Computed values

[PBEsol] IrRhAl4 (C2/m): formation energy from the elements = -0.76 eV atom⁻¹
[vdW-DF] hexagonal MgO (P63mc) (remark: doubtful: it includes the strain energy of another functional's geometry): formation energy from the elements = -2.84 eV atom⁻¹; vs expt.: MgO (Fm-3m): formation enthalpy -601.6 kJ/mol
[r2SCAN+SOC] tetragonal NbZr4C4 (I4/m) (remark: doubtful: it includes the strain energy of another functional's geometry): formation energy from the elements = -0.91 eV atom⁻¹
[r²SCAN] TaReSi (P-62m): formation energy from the elements = -0.52 eV atom⁻¹
[SevenNet-l3i5 (machine-learned potential)] monoclinic GaInLa2O6 (C2/m): formation energy from the elements = -2.57 eV atom⁻¹
[HSE06] tetragonal CuCsO (I4/mmm): formation energy from the elements = -0.98 eV atom⁻¹
[PBEsol] Ti3IrCo2 (P4/mmm): formation energy from the elements = -0.55 eV atom⁻¹
[MACE-MPA-0+D3(BJ) (machine-learned potential)] KCO2H (Cmcm): formation energy from the elements = -1.48 eV atom⁻¹; vs expt.: formation enthalpy -679.7 kJ/mol (298.15 K, critically evaluated thermochemical data)